First-principles data

Crystal & Symmetry & Case & lab value & Functional & Remark & Result \\
\hline
CaWF6 & Fm-3m & - & - & DFT-r2SCAN & - & formation energy from the elements -3.1 eV atom⁻¹ \\
Pb3Sn2MgS6 & C2/m & - & - & PET-OMAD-S (machine-learned potential) & - & bulk modulus B 54 GPa \\
In3GaSe4 & P3m1 & -2.4% uniaxial strain along [11-20] & - & GLLB-SC & - & hole effective mass (harmonic mean over directions) 0.264 m0 \\
Pb2STe & C2/m & - & - & DFT-r2SCAN & - & density ρ 7.808 g cm⁻³; average nearest-neighbor distance 3.060 Å; unit-cell edge length a 14.75 Å; lattice parameter b 4.415 Å; unit cell dimension c 7.602 Å; angle between the a and c axes of the conventional cell 99.47 deg \\
Ag2TlSe2 & I4/mmm & - & - & DFT-r2SCAN & - & volume 25 Å^3/atom \\
Cu2MgGeTe4 & I-4 & - & - & B1WC & doubtful & calculated bandgap energy 0.8 eV \\
Rb2AgHoF6 & P4/mmm & - & - & DFT-HSE06 & - & net magnetization 0.4 μ_B/atom \\
PbCd2SSe2 & Cm & at the lattice parameters of HgCd2SSe2 & - & DFT-PBEsol & - & calculated minimum direct band gap 1.513 eV \\
BiN2F5 & Immm & - & - & rev-vdW-DF2 & - & volume 18 Å^3/atom \\
Li2NbF6 & P312 & - & Li2NbF6 (P-31m): volume = 10.95 Å³/atom (diffraction) & DFT-PBEsol & - & volume 11 Å^3/atom \\
Ag9Cu3Sn4 & Pm & -3% biaxial strain in the (010) plane & - & DFT-PBEsol & - & volume 17 Å^3/atom \\
Mn2InN & P63/mmc & - & - & DFT-PBEsol & not the ground state & formation energy from the elements -0.2 eV atom⁻¹ \\
Bi4SeSTe4 & Pm & - & - & r2SCAN+D3(BJ) & - & electron effective mass 0.20 m0 \\
Zr2ScFe2Cu & I4mm & +1.2% isotropic strain within the (110) plane & - & DFT-r2SCAN & - & strain along the (110) plane normal -0.783 % \\
TiZnIn2 & P4/mmm & - & - & TM & - & calculated bandgap energy 0.0 eV \\
C6H12S2 & P-1 & - & - & HSE06+D3 & - & calculated bandgap energy 3.4 eV \\
Ti7Ru & I4/mmm & - & - & MACE-MPA-0 (machine-learned potential) & - & bulk modulus B 129 GPa \\
Cu2HgTiS4 & I-42m & - & - & rev-vdW-DF2 & - & calculated minimum direct band gap 0.426 eV \\
Ti4InN2S & P-6m2 & - & - & PET-OMat-S (machine-learned potential) & - & volume 13 Å^3/atom \\
CoCu3Al6 & P3m1 & - & - & vdW-DF-C09 & - & density of electronic states g(E) within roughly 0.2 eV on either side of the Fermi level 0.188 states/eV per atom \\
Cu3CS4 & I-42m & -0.5% [001] uniaxial strain & - & DFT-HSE06 & - & volume 16 Å^3/atom \\
PtSi4 & Ccce & at 5 GPa & - & v2-sregTM & - & density of electronic states g(E) within roughly 0.2 eV on either side of the Fermi level 0.105 states/eV per atom \\
C6Cl2N2S4 & P21/c & under 6 GPa & C6Cl2N2S4 (P21/c): a = 3.85, b = 7.958, c = 15.528 Å (293 K, X-ray diffraction, on the paper's own axes) & r2SCAN+D3(BJ) & - & unit-cell edge length a 3.431 Å; lattice parameter b 7.419 Å; unit cell dimension c 15.11 Å; density ρ 2.619 g cm⁻³; average nearest-neighbor distance 1.484 Å; shortest bond length from Cl to its first coordination sphere 1.697 Å \\
ZnSiP2 (zinc silicon phosphide) & Pna21 & +1.5% [100] uniaxial strain & unstrained ZnSiP2 (chalcopyrite, I-42d): smallest direct gap = 2.98 eV (A transition, pseudodirect material) & DFT-HSE06 & - & calculated minimum direct band gap 2.466 eV; median of the optical transition energies 5.497 eV; ΔE vs. the undeformed cell 2.084 meV/atom; axial stress under uniaxial loading (tensile positive) 2.283 GPa \\
Cu10AlIn & P-62m & - & - & DFT-r2SCAN & doubtful & index of refraction at 589 nm 0.987 \\
MnS2 (manganese disulfide) & Fmm2 & - & - & TPSS & - & net magnetization 1.0 μ_B/atom \\
InB4N2Sb3 & R3m & - & - & BEEF-vdW & - & density of electronic states g(E) within roughly 0.2 eV on either side of the Fermi level 0.170 states/eV per atom \\
CdSiN2 & I-42d & +1.2% isotropic strain within the (001) plane & - & PBEsol+D3(BJ) & - & calculated bandgap energy 1.9 eV \\
V5RuSi2 & P-4m2 & - & - & DFT (LDA) & doubtful: it includes the strain energy of another functional's geometry & formation energy from the elements -0.6 eV atom⁻¹ \\
CuInSnSe4 & Imma & - & - & WC & - & volume 24 Å^3/atom \\
MoTiTe4 & P2/m & - & - & r2SCAN+rVV10 & doubtful: a missing or small moment may come from starting with too little spin, or none & density ρ 6.856 g cm⁻³; average nearest-neighbor distance 2.748 Å; unit-cell edge length a 6.329 Å; lattice parameter b 3.658 Å; unit cell dimension c 6.845 Å; angle between the a and c axes of the conventional cell 90.30 deg \\
La2YBiO4Te2 & Amm2 & - & - & DFT-HSE06 & - & calculated minimum direct band gap 2.108 eV \\